Q: What does r²SCAN+SOC give for electron carriers in thallium vanadium sulfide (space group I-43m)?
A: The 900 K Seebeck coefficient when doped to 1e+18 carriers per cubic centimeter is -823 μV/K, the 900 K Seebeck coefficient when doped to 1e+19 carriers per cubic centimeter is -624 μV/K, the 900 K Seebeck coefficient when doped to 1e+20 carriers per cubic centimeter is -426 μV/K and the 900 K Seebeck coefficient when doped to 1e+21 carriers per cubic centimeter is -228 μV/K.

Q: What does r²SCAN+rVV10 give for BaCuInSe3 (space group Cmcm) (at 300 K)?
A: The lattice heat conductivity is 1.2 W/(m·K), the monoisotopic lattice thermal conductivity is 1.2 W/(m·K), the phonon thermal conductivity for a grain size of 100 nm is 0.97 W/(m·K), the lattice component of thermal diffusivity is 0.70 mm²/s, the CV per unit volume is 1.64 MJ/(m³ K) and the heat-capacity-weighted anharmonic phonon linewidth as a percentage of frequency is 5.1.

Task: estimate the HSE06+SOC result for electron carriers in chalcopyrite copper indium telluride.
Answer: maximum S²σ/τ at 300 K for abs(S) ≥ 100 μV/K 1.1 ×10¹⁰ W/(m K² s) and maximum S²σ/τ at 600 K for abs(S) ≥ 100 μV/K 21 ×10¹⁰ W/(m K² s)

Q: What does r²SCAN+U give for Ni3Mo2O8(TeO3) (space group C2/m)?
A: The average volume per atom is 12 Å^3/atom.
Experimentally, Ni3Mo2O8(TeO3) (C2/m) has a volume of 12.08 Å³/atom (293 K, diffraction).

Q: What does r2SCAN meta-GGA give for GdZnPO (space group R-3m) (T = 300 K)?
A: The grain-interior phonon thermal conductivity parallel to a at 100 nm grain size is 5.6 W/(m·K), the κL along b in a single 100 nm grain is 5.6 W/(m·K) and the c-axis lattice thermal conductivity of a single 100 nm grain is 2.6 W/(m·K).

Task: estimate the r2SCAN meta-GGA result for MgBeSe2 (space group Cm) (T = 600 K).
Answer: grain-interior phonon thermal conductivity parallel to a at 100 nm grain size 4.5 W/(m·K), κL along b in a single 100 nm grain 6.5 W/(m·K) and c-axis lattice thermal conductivity of a single 100 nm grain 4.6 W/(m·K)

Task: estimate the HSE06+SOC result for p-type carriers in Zn8Se7S (space group F-43m).
Answer: 300 K Seebeck coefficient when doped to 1e+18 carriers per cubic centimeter 498 μV/K, 300 K Seebeck coefficient when doped to 1e+19 carriers per cubic centimeter 303 μV/K, 300 K Seebeck coefficient when doped to 1e+20 carriers per cubic centimeter 130 μV/K and 300 K Seebeck coefficient when doped to 1e+21 carriers per cubic centimeter 47 μV/K

Q: What does r²SCAN+SOC give for electron carriers in Cd5Te4S (space group R3m) (remark: The undoped crystal's own electrons and holes change the coefficient by 10 μV/K or more up to 10¹⁸ per cm³ at 900 K, and the second set's often at heavier doping and lower temperature too. Those values hang on the gap, and on giving electrons and holes the same relaxation time. r2SCAN usually makes a gap too narrow. HSE06 gives these bands a gap of 0.84 eV)?
A: The 900 K Seebeck coefficient when doped to 1e+18 carriers per cubic centimeter is -268 μV/K, the 900 K Seebeck coefficient when doped to 1e+19 carriers per cubic centimeter is -194 μV/K and the 900 K Seebeck coefficient when doped to 1e+20 carriers per cubic centimeter is -69 μV/K.

Q: What does r²SCAN+U and HSE06 give for Mg2MnSnO6 (space group R3)?
A: The max. thickness-shear k² is 1.2 %, the maximum effective transverse piezoelectric coefficient e31,f is 0.55 C/m² and the largest energy harvesting figure of merit e31,f²/ε is 2.5 GPa.

Task: estimate the r²SCAN+rVV10 result for Tl2PdCl4 (space group P4/mmm).
Answer: specific heat capacity at constant volume cV (T = 298 K) 0.253 J/g·K

Task: estimate the r2SCAN meta-GGA result for half-Heusler TaFeSb (space group F-43m).
Answer: wavenumber of the most intense Raman band 182 cm⁻¹, percent area of the most intense Raman band 79, Raman efficiency dS/dΩ of the most intense line 6500 ×10⁻⁹ per cm per sr, Raman scattering efficiency integrated over the whole spectrum 8300 ×10⁻⁹ per cm per sr and average electronic contribution to the dielectric constant 19.40

Task: estimate the r²SCAN and r²SCAN+rVV10 result for TbAgTe2 (space group P-421m).
Answer: ε_inf 9.96, ionic part of the relative permittivity 7.87, refraction index 3.16, n_max − n_min 0.135, R (below Eg) 0.269 and αe 21.0 Å³ per formula unit

Q: What does HSE06+SOC give for ScInS2 (space group R-3m)?
A: The intrinsic σ/τ at 600 K is 0.0023 ×10¹⁸ per Ω m s and the intrinsic σ/τ at 900 K is 0.059 ×10¹⁸ per Ω m s.

Q: What does r²SCAN+rVV10 give for K6CoSe4 (space group P63mc)?
A: The K-projected mean phonon frequency is 115 cm⁻¹, the Co-projected mean phonon frequency is 158 cm⁻¹ and the Se-projected mean phonon frequency is 110 cm⁻¹.

Q: What does r²SCAN+rVV10 give for cadmium diarsenide (space group Pna21)?
A: The rms atomic displacement of cadmium per Cartesian direction at 298 K is 0.128 angstrom and the rms atomic displacement of arsenic per Cartesian direction at 298 K is 0.109 angstrom.

Task: estimate the r²SCAN+rVV10 result for SrLaAgTe2Se (space group Cmcm) (at 300 K).
Answer: median heat-carrier MFP 19 nm, median phonon group velocity (heat-carrying modes) 1.6 km/s and median τ of heat-carrying phonons 11 ps

Q: What does r2SCAN meta-GGA give for SrMo2O4(AsO4)2 (space group P21/c)?
A: The rms displacement of Sr along the a axis at 298 K is 0.127 angstrom, the square root of the b-axis mean-square displacement of Sr at 298 K is 0.142 angstrom, the Sr c-axis RMS displacement at 298 K is 0.119 angstrom, the rms displacement of Mo along the a axis at 298 K is 0.072 angstrom, the square root of the b-axis mean-square displacement of Mo at 298 K is 0.087 angstrom and the Mo c-axis RMS displacement at 298 K is 0.087 angstrom.

Task: estimate the r2SCAN meta-GGA result for Ag2SiP2 (space group I-42d).
Answer: ε_inf 12.4, ionic part of the relative permittivity 1.76, refraction index 3.53, n_max − n_min 0.010, R (below Eg) 0.312 and αe 17.4 Å³ per formula unit

Task: estimate the r2SCAN meta-GGA result for ZnRuTeO6 (space group P42nm) (T = 600 K).
Answer: κL,a 7.3 W/(m·K), lattice thermal conductivity along the b axis 7.3 W/(m·K) and lattice thermal conductivity along [001] 8.5 W/(m·K)

Q: What does r²SCAN+SOC give for electrons in CuCo4GaS8 (space group F-43m) (remark: The undoped crystal's own electrons and holes change the coefficient by 10 μV/K or more up to 10¹⁸ per cm³ at 600 K and up to 10¹⁹ at 900 K, and the second set's often at heavier doping and lower temperature too. Those values hang on the gap, and on giving electrons and holes the same relaxation time. r2SCAN usually makes a gap too narrow. HSE06 gives these bands a gap of 1.56 eV)?
A: The 600 K Seebeck coefficient when doped to 1e+18 carriers per cubic centimeter is -731 μV/K, the 600 K Seebeck coefficient when doped to 1e+19 carriers per cubic centimeter is -560 μV/K, the 600 K Seebeck coefficient when doped to 1e+20 carriers per cubic centimeter is -363 μV/K and the 600 K Seebeck coefficient when doped to 1e+21 carriers per cubic centimeter is -173 μV/K.

Task: estimate the r²SCAN and r²SCAN+rVV10 result for Pb15TiO17 (space group Pmm2).
Answer: static relative permittivity 18

Task: estimate the r2SCAN meta-GGA result for full-Heusler Fe2TiGe (space group Fm-3m).
Answer: phonon free energy Fph(50 K) 47 meV/atom, phonon free energy Fph(100 K) 46 meV/atom, phonon free energy Fph(200 K) 36 meV/atom, phonon free energy Fph(298 K) 17 meV/atom, phonon free energy Fph(600 K) -82 meV/atom and phonon free energy Fph(1000 K) -271 meV/atom

Q: What does r2SCAN meta-GGA give for Ba2Bi (space group I4/mmm)?
A: The ρ(300 K) is 120 μΩ cm.

Q: What does r2SCAN meta-GGA give for silicon dioxide (space group Cc) (remark: signs depend on the cell's orientation)?
A: The r11 Pockels coefficient is -0.64 pm/V, the r21 Pockels coefficient is 0.31 pm/V, the r31 Pockels coefficient is 0.25 pm/V, the r53 Pockels coefficient is 0.24 pm/V, the r62 Pockels coefficient is 0.21 pm/V and the r23 Pockels coefficient is 0.17 pm/V.

Task: estimate the r²SCAN+rVV10 result for La3BiS6 (space group R-3).
Answer: phonon free energy Fph(50 K) 30 meV/atom, phonon free energy Fph(100 K) 25 meV/atom, phonon free energy Fph(200 K) 4 meV/atom, phonon free energy Fph(298 K) -28 meV/atom, phonon free energy Fph(600 K) -168 meV/atom and phonon free energy Fph(1000 K) -413 meV/atom

Q: What does r2SCAN meta-GGA give for Sr6BiAl(BO3)6 (space group R-3)?
A: The rms atomic displacement of strontium per Cartesian direction at 298 K is 0.087 angstrom, the rms atomic displacement of bismuth per Cartesian direction at 298 K is 0.078 angstrom, the rms atomic displacement of aluminum per Cartesian direction at 298 K is 0.070 angstrom, the rms atomic displacement of boron per Cartesian direction at 298 K is 0.079 angstrom and the rms atomic displacement of oxygen per Cartesian direction at 298 K is 0.095 angstrom.

Q: What does r2SCAN meta-GGA give for Zr2FePtBi2 (space group I-42d)?
A: The rms atomic displacement of zirconium per Cartesian direction at 298 K is 0.070 angstrom, the rms atomic displacement of iron per Cartesian direction at 298 K is 0.071 angstrom, the rms atomic displacement of platinum per Cartesian direction at 298 K is 0.068 angstrom and the rms atomic displacement of bismuth per Cartesian direction at 298 K is 0.069 angstrom.

Q: What does HSE06+SOC give for p-type carriers in tin(IV) sulfite (space group P21/c)?
A: The 900 K Seebeck coefficient when doped to 1e+18 carriers per cubic centimeter is 738 μV/K, the 900 K Seebeck coefficient when doped to 1e+19 carriers per cubic centimeter is 540 μV/K, the 900 K Seebeck coefficient when doped to 1e+20 carriers per cubic centimeter is 343 μV/K and the 900 K Seebeck coefficient when doped to 1e+21 carriers per cubic centimeter is 154 μV/K.

Task: estimate the r²SCAN+SOC result for p-type carriers in copper gallium telluride (space group P3m1) (remark: The undoped crystal's own electrons and holes change the coefficient by 10 μV/K or more up to 10²⁰ per cm³ at 300 K, up to 10²¹ at 600 K and up to 10²¹ at 900 K, and the second set's often at heavier doping and lower temperature too. Those values, of which some even have their sign reversed, hang on the overlap, and on giving electrons and holes the same relaxation time. r2SCAN can close a real gap).
Answer: 600 K Seebeck coefficient when doped to 1e+18 carriers per cubic centimeter -72 μV/K, 600 K Seebeck coefficient when doped to 1e+19 carriers per cubic centimeter -70 μV/K, 600 K Seebeck coefficient when doped to 1e+20 carriers per cubic centimeter -58 μV/K and 600 K Seebeck coefficient when doped to 1e+21 carriers per cubic centimeter 50 μV/K

Q: What does HSE06+SOC give for electron carriers in Ba2OBr2 (space group Ibam)?
A: The 600 K Seebeck coefficient when doped to 1e+18 carriers per cubic centimeter is -519 μV/K, the 600 K Seebeck coefficient when doped to 1e+19 carriers per cubic centimeter is -324 μV/K, the 600 K Seebeck coefficient when doped to 1e+20 carriers per cubic centimeter is -149 μV/K and the 600 K Seebeck coefficient when doped to 1e+21 carriers per cubic centimeter is -43 μV/K.

Task: estimate the r²SCAN+SOC result for holes in Li4(OH)3Br (space group P21/m) (remark: The holes are so heavy that they may hop rather than move in bands, which the calculation assumes).
Answer: 900 K Seebeck coefficient when doped to 1e+18 carriers per cubic centimeter 867 μV/K, 900 K Seebeck coefficient when doped to 1e+19 carriers per cubic centimeter 669 μV/K, 900 K Seebeck coefficient when doped to 1e+20 carriers per cubic centimeter 471 μV/K and 900 K Seebeck coefficient when doped to 1e+21 carriers per cubic centimeter 275 μV/K

Q: What does r2SCAN meta-GGA give for DyPdGa (space group Pnma)?
A: The ωp is 3.9 eV, the root mean square electron velocity on the Fermi surface is 0.47 ×10⁶ m/s, the D(EF) including both spins is 0.52 per eV per atom, the dimensionless electron–phonon coupling (EPC) strength λ is 0.55, the λtr is 0.56 and the λtr-weighted median phonon energy is 9.6 meV.